| Compound | Symmetry | Case | measured | Functional | Remark | Result |
|---|---|---|---|---|---|---|
| Cs1 Ga1 S3 | No. 14 | Sn_Ga, 1 in every 8 substituted | Cs1 Ga1 S3 (P21/c): optical gap 2.78 eV (at an unstated temperature, by diffuse reflectance spectroscopy, on a powder) | HSE06 | - | calculated largest Eg near the Fermi energy 1.226 eV; calculated gap between the highest occupied and lowest unoccupied levels 1.108 eV; net spin magnetization integrated over the cell 1 μB; maximum local spin moment 0.170 μB |
| Fe1 N2 Sr1 | No. 14 | - | - | r²SCAN | - | volume per atom 14.2 Å³/atom |
| H4 Hf1 S4 Zr1 | No. 12 | - | - | HSE06+D3(BJ) | - | calculated E_gap 1.98 eV |
| Al2 Ge2 O8 Sr1 | No. 147 | - | - | PBEsol | doubtful | hole eff. mass (directional harmonic avg.) 5.682 m_0 |
| Pt1 Sc3 Si2 Zn3 | No. 189 | - | - | r²SCAN+SOC | doubtful: it includes the strain energy of another functional's geometry | enthalpy of formation -0.82 eV per atom |
| Ir1 Ni2 V3 | No. 12 | - | - | r²SCAN | - | enthalpy of formation -0.34 eV per atom |
| fcc actinium | - | - | - | MACE-MPA-0 (machine-learned potential) | - | volume per atom 45.2 Å³/atom |
| VSnS3Te | P3m1 | - | - | rVV10 | - | density of electronic states g(E) within roughly 0.4 eV on either side of the Fermi level 0.476 states/eV per atom; spin polarization near the Fermi level 69.19 %; maximum local spin moment 1.239 μB |
| Al1 Nb2 | No. 140 | neutral V_Al, Nb-rich environment, 24 atoms per supercell | - | PBEsol | - | energy of formation 2.60 eV |
| Mg1 Y2 | No. 123 | La_Y (13-fold site), 1 in every 16 substituted | - | PBEsol | - | ΔE_sub 0.00 eV |
| AgCuGa4 | P4/mmm | (101) surface, 13.7 Å film | - | r²SCAN | - | mean nearest-neighbour (NN) spacing 2.481 Å; extent of the slab's atomic coordinates along the surface normal 11.79 Å; shortest interatomic distance d_min 2.400 Å |
| Br1 Cl3 Cs4 | No. 221 | neutral V_Cl, 32-atom cell, chemical potentials of the pure elements | - | PET-OMat-S (machine-learned potential) | - | energy of formation 4.11 eV |